Simulation summary

Within HISS, a (0 1 0) slab of Ag2 Se2 Sn1 Te1 [Cmc21] (3.8 Å film) is found to have an ionization energy of 5.9 eV.

A (1 0 0) slab of As1 B5 P2 Sb2 [C2] (11.5 Å film) was studied in SCAN, where its ionization energy equals 5.0 eV.

Within HSE12s, a (1 0 0) slab of Cd4 Hg1 Te5 [I-4m2] (9.2 Å film) is found to have an ionization energy of 5.7 eV.

Within r²SCAN, a (1 1 0) slab of Mg1 Sb2 Sn2 [Cmc21] (9.1 Å film) is found to have an ionization energy of 4.2 eV.

Within PBEsol, the (110) surface of Cu2O3 [Fdd2] (14.9 Å film) is found to have an ionization energy of 6.9 eV.

Within LDA, a (1 0 0) slab of Cd3 S5 Zn2 [C2] (8.9 Å film) is found to have an ionization energy of 6.0 eV.

Within WC, a (0 0 1) slab of Ba1 S3 Te1 [Pnma] (16.5 Å film) is found to have an ionization energy of 4.6 eV.

The (001) surface of CdSe [P42/mnm] (8.6 Å film) was studied in r²SCAN, where its ionization energy equals 6.1 eV. In the lab, CdSe (P63mc) shows an ionisation energy of 6.62 eV (photoemission).

A (1 0 0) slab of Ag2 F5 H2 [Immm] (7.1 Å film) was studied in r²SCAN, where its ionization energy equals 7.3 eV.

Within BEEF-vdW, a (0 1 0) slab of Al1 Cd1 Cu1 S3 [Cm] (3.8 Å film) is found to have an ionization energy of 5.6 eV.

A (1 1 0) slab of Cr2 Ga1 Se8 V2 [Imm2] (15.1 Å film) was studied in HSE06 (remark: doubtful: this k-mesh is coarse for a metal), where its ionization energy equals 6.1 eV.

Within HISS+SOC, a (001) surface slab of S2 Zr1 (about 13 Å thick, with O for the outermost S) is found to have an ionization energy of 6.1 eV.

Within HSE06, the (010) surface of Y4SnTe4 [C2/m] (8.6 Å film) is found to have an ionization energy of 4.4 eV.

Within HSEsol, a (1 0 1) slab of Cu1 O4 S1 [P-42c] (3.9 Å film) (remark: doubtful: this k-mesh is coarse for a metal) is found to have an ionization energy of 8.9 eV.

A (0 0 1) slab of Cl1 Tl1 [Fm-3m] (19.0 Å film) was studied in TASK, where its ionization energy equals 5.9 eV.

Within LDA, a freestanding sheet of As1 Co1 O4 [C2/m] (2 layers) is found to have an ionization energy of 7.4 eV.

The (100) surface of Fr2PtH2 [I4/mmm] (4.4 Å film) was studied in MS-PBEl, where its ionization energy equals 2.2 eV.

Within rVV10, a freestanding sheet of In2 Te3 [P1] (3 layers) (remark: doubtful) is found to have an ionization energy of 5.3 eV.

A freestanding sheet of Hf2 S7 Se1 Zr2 [Cm] (2 layers) was studied in rev-vdW-DF2, where its ionization energy equals 6.3 eV.

A (0 0 1) slab of Bi2 O2 Se1 [C2/c] (5.7 Å film) was studied in r²SCAN, where its ionization energy equals 6.2 eV. When Bi2 O2 Se1 (I4/mmm) is measured, the ionisation energy is 5.1 eV (n-type, valence band level).

The (100) surface of AuAsO4 [I-4] (9.0 Å film) was studied in PBEsol, where its ionization energy equals 7.9 eV.

Within PBEsol, a (1 0 0) slab of Pb2 Se1 Te1 [I41/amd] (6.3 Å film) is found to have an ionization energy of 4.4 eV.

Within r²SCAN, a (001) surface slab of Nb1 O4 Rh1 (about 13 Å thick (on the ordered crystal's own axes), with Se for the outermost O) is found to have an ionization energy of 5.5 eV.

A freestanding sheet of Bi1 Sb1 Te3 [R3m] (2 layers) was studied in PBEsol+D3, where its ionization energy equals 5.0 eV.

A (11-20) slab of Ac1 F6 Ga1 [R-3m] (7.1 Å film) was studied in r²SCAN, where its ionization energy equals 9.6 eV.

Within PBEsol, a (0 1 0) slab of Br1 Cl1 H1 Na1 [Cm] (8.8 Å film) is found to have an ionization energy of 6.9 eV.

Within r2SCAN+D3(BJ)-ATM, a freestanding sheet of F8 Mg1 O2 V2 is found to have an ionization energy of 10.2 eV.

The (100) surface of Ba4SbTe2Cl [I4/mmm] (10.3 Å film) was studied in N12, where its ionization energy equals 2.9 eV.

Within r2SCAN+D3(BJ), a freestanding sheet of S3 Se7 Sn3 Zr2 [Cm] (2 layers) (remark: doubtful) is found to have an ionization energy of 6.2 eV.

A (1 1 0) slab of B1 Mg3 N3 [P4/mmm] (4.4 Å film) was studied in PBEsol, where its ionization energy equals 4.2 eV.

The (100) surface of PbBrI [Pnma] (8.7 Å film) was studied in HSEsol, where its ionization energy equals 6.4 eV.

The (010) surface of SiSn [Pnnm] (12.7 Å film, hydrogen-capped) was studied in mBEEF, where its ionization energy equals 4.9 eV.